DFT results

| Formula | Symmetry | Method | V/N [A^3/atom] | experiment |
|---|---|---|---|---|
| hexagonal NbNaS<sub>2</sub> | P6<sub>3</sub>/mmc | PW91 | 18.3 | volume 17.81 Å³/atom (diffraction) |